With HSE06, we obtain for SrBaSbCl in P4/mmm a computed band gap of 0.2 eV.
Calculations on Sc2GaAlS6 in R3 (-2% uniaxial strain along [0001]) with PBEsol yield an elastic strain energy of 2.128 meV/atom and a σ_uniaxial (tensile > 0) of -1.757 GPa.
Calculations on WMoSe4 in P-6m2 with PBEsol+D3(BJ) yield a lowest zone-center optical phonon frequency (negative if imaginary) of 36.61 cm-1, an average high-frequency dielectric constant of 14.57 and an isotropically averaged refractive index n(λ → ∞) of 3.817.
Calculations on Cu2AgCo in Pmm2 (under uniaxial strain of -0.8% in the [001] direction) with PBEsol yield an a of 2.567 angstrom, a lattice parameter b of 4.244 angstrom, a unit-cell edge length c of 4.596 angstrom, a mass per unit volume of 9.747 g/cm^3, an average nearest-neighbour interatomic distance of 2.528 angstrom and a min. Co–1NN distance of 2.548 angstrom.
When unstrained InAs (F-43m) is measured, the highest zone-centre phonon is 221.8 cm⁻¹ (polycrystal, 295 K, micro-Raman). Calculations on zinc-blende InAs ((111) in-plane biaxial strain of +2.4%) with r²SCAN+D3(BJ) (remark: without LO-TO splitting) yield a highest Γ-point phonon frequency of 210 cm-1.
With PBEsol, we obtain for HfZrN2 in R-3m a V/N of 12 Å^3/atom.
Calculations on CuCo in Pmm2 with PBEsol yield a ΔH_f of 0.1 eV per atom.
Calculations on Nb4Ta4SiCN4 in C222 ((001) in-plane biaxial strain of -1.5%) with PBEsol yield a V/N of 13 Å^3/atom.
Calculations on AlGa4P5 in Cm (+2% biaxial (001) strain at constant perpendicular cell length) with PBEsol (remark: doubtful) yield an average electron effective mass of 0.20 m_0.
As measured, Ba2BiTaO6 (R-3) has a band gap of 3.2 eV (film, 40 nm, optical absorption). Calculations on cubic Ba2BiTaO6 in Fm-3m with BLYP yield a computed band gap of 2.9 eV.
With rev-vdW-DF2, we obtain for Sn3HfSe8 in P-3m1 a V/N of 27 Å^3/atom.
Calculations on Bi2Au3Ag3 in Pm (under 1.5 GPa pressure) with revTPSS yield a V/N of 20 Å^3/atom.
Calculations on MnAgRbF6 in Imma with PBE+U yield a ΔH_f of -2.5 eV per atom.
Calculations on Ga4As3Bi in P-4m2 with PBE yield a V/N of 26 Å^3/atom.
With WC, we obtain for HgKCl3 in Pm-3m (remark: doubtful) a density of states N(E) averaged over approximately E_F ± 0.2 eV of 0.090 states/eV per atom.
As measured, CuAl (C2/m) has a formation enthalpy of -9.8 kcal/mol (298 K). Calculations on CuAl in R-3m with PBEsol yield a ΔH_f of -0.1 eV per atom.